Calculated properties

Crystal; Symmetry; System; Theory; Remark; Ionisation energy [eV]; experiment
Ga1 P1; -; (1 1 0) slab, t_film = 3.9 Å; HSE06@PBE; -; 6.0; ionisation energy = 6.01 eV ((110) face)
In1 Sb1; -; (1 1 0) slab, t_film = 11.6 Å; revTPSS; -; 4.6; ionisation energy = 4.77 eV (single crystal, (110) face, photoelectric threshold)
3R-MoS2; R3m; 2D sheet, 3-layer slab; r2SCAN; doubtful; 5.5; MoS2 (2H monolayer, P63/mmc): ionisation energy = 6.02 eV (monolayer, UPS)
BiTeCl; P63mc; sheet, 1 layer; PBE+D3(BJ); doubtful; 6.8; -
C2 Si1 Ti1; P3m1; (11-20) slab, t_film = 6.5 Å; PW91; -; 4.3; -
wurtzite ZnS; P6_3mc; (10-10) slab, t_film = 9.8 Å; HSE06@PBE; -; 6.8; ZnS (phase not stated): ionisation energy = 7.5 eV (photothreshold)
beta-GaS; -; 2D sheet, 2-layer slab; r2SCAN+D3(BJ); -; 6.2; GaS (P63/mmc): ionisation energy = 6.5 eV (ultraviolet photoemission in ultrahigh vacuum)
Ca1 Mn1 O3; Pnma; (1 0 0) slab, t_film = 7.9 Å; LAK; not the ground state; 6.3; -